Calculated properties

When Cs$_{2}$Ni$_{3}$S$_{4}$ in P6$_{3}$/mmc is calculated with r2SCAN meta-GGA, the mean atomic volume is 25 Å³ per atom.
When PbMg(CO3)2 in R-3 is calculated with HSE06, on the structure from r2SCAN, the optical dielectric constant ε$_{∞}$ calculated with HSE06 is 3.16.
When LiMgPtSn in F$\bar{4}$3m is calculated with r2SCAN meta-GGA, the formation energy per atom is -0.7 eV atom⁻¹.
When BaPb$_{2}$P$_{2}$ in P6$_{3}$/mmc is calculated with HSE06 hybrid DFT, the computed minimum direct energy gap is 0.48 eV.
We ran r2SCAN+rVV10 on Ca$_{2}$CuZn in Pmma and found that its formation energy per atom is -0.2 eV atom⁻¹.
We ran r2SCAN meta-GGA on Cu$_{3}$Ga$_{7}$S$_{12}$ in P$\bar{4}$ and found that its electron effective mass m* is 0.25 m0.
When RbICl4 in C2/c is calculated with r2SCAN+rVV10, the electron density-of-states effective mass is 6.82 m0, the m*$_{e}$ along the lightest axis is 1.30 m0, the m*$_{e}$ along the heaviest axis is 8.94 m0, the energy of the next band above the CBM at the same k-point, relative to the CBM is 0.17 eV, the hole density-of-states effective mass is 8.00 m0 and the m$_{h}$* along the lightest direction is 2.95 m0.
We ran r2SCAN meta-GGA on K$_{2}$Ca(CO$_{3}$)$_{2}$ in R$\bar{3}$m and found that its net magnetization is 0.0 μB per atom.
When K$_{2}$Na(SCN)$_{3}$ in R3 is calculated with HSE06 hybrid DFT, the computed E$_{gap}$ is 5.5 eV.
We ran PBEsol, harmonic on NiZrSe$_{2}$ in P3m1 and found that its lowest non-acoustic phonon frequency at Γ using the PBEsol functional (negative values denote imaginary modes) is 118 cm-1, its ω$_{max}$(Γ) (PBEsol, no NAC) is 295 cm-1, its min ω$_{ph}$(q) over cell-doubling q (PBEsol, < 0 if imaginary) is 47 cm-1, its largest imaginary phonon frequency from PBEsol (shown as negative, 0 if none) is 0 cm-1, its highest phonon frequency calculated with PBEsol is 316 cm-1 and its PBEsol mean phonon frequency ⟨ω⟩ is 175 cm-1.
When SrTi(PO4)2 in C2/c is calculated with r2SCAN meta-GGA, the mean atomic volume is 13 Å³ per atom. In experiments on it, the volume is 12.90 Å³/atom (293 K, diffraction).
When Sr$_{2}$FeO$_{3}$ in Immm is calculated with r2SCAN meta-GGA, the ρ is 5.18 g/cc, the energy relative to competing phases is 36 meV/atom and the cohesive energy of the solid is 5.29 eV atom⁻¹.